crystal & space group & observed & functional & result \\
\hline
Cr$_4$Al$_2$Cs$_3$F$_{21}$ & Cmcm, No. 63 & - & r²SCAN+rVV10 & shear elastic modulus 31 GPa; elastic modulus (E) 76 GPa \\
PrHCl$_2$ & P6$_3$/mmc, No. 194 & - & optB86b-vdW & ρ 4.06 g cm⁻³; formation energy with respect to competing phases -13 meV per atom \\
Pb$_3$Rb$_4$P$_4$S$_{15}$ & P1, No. 1 & - & r2SCAN & ρ 3.40 g cm⁻³; formation energy with respect to competing phases 45 meV per atom; E$_{coh}$ 3.45 eV/atom \\
Zn$_2$Ni$_2$Y$_3$Si$_4$ & C2/m, No. 12 & - & r2SCAN & cell volume per atom 16.8 Å³/atom \\
LuEuN$_2$ & P4/nmm, No. 129 & - & r2SCAN & compression modulus 148 GPa \\
PbRb & C2/c, No. 15 & - & r2SCAN & ΔE$_f$ -0.35 eV/atom \\
o-hafnium(IV) oxide & Pca2$_1$, No. 29 & HfO2 (monoclinic, P21/c): cohesive energy 7.6959 eV per atom (0 K); HfO2 (phase not stated): density 10.108 g/cm³ (X-ray diffraction) & r2SCAN & ρ 10.47 g cm⁻³; formation energy with respect to competing phases 20 meV per atom; E$_{coh}$ 7.80 eV/atom \\
ZrYAsSe & R3m, No. 160 & - & r2SCAN & ΔE$_f$ -1.61 eV/atom \\
In$_5$NaSe$_5$S$_3$ & R3m, No. 160 & - & r²SCAN+rVV10 & cell volume per atom 25.5 Å³/atom \\
Zn$_2$Ni$_3$BaSi$_3$ & Cmcm, No. 63 & - & r²SCAN+rVV10 & cell volume per atom 15.7 Å³/atom \\
AgNiAsO4 & R-3 & - & r²SCAN+U & ΔE$_f$ -1.16 eV/atom \\
hexagonal iron monogermanide & P6/mmm, No. 191 & FeGe (P213): volume 12.89 Å³/atom (diffraction) & PBE & cell volume per atom 14.4 Å³/atom \\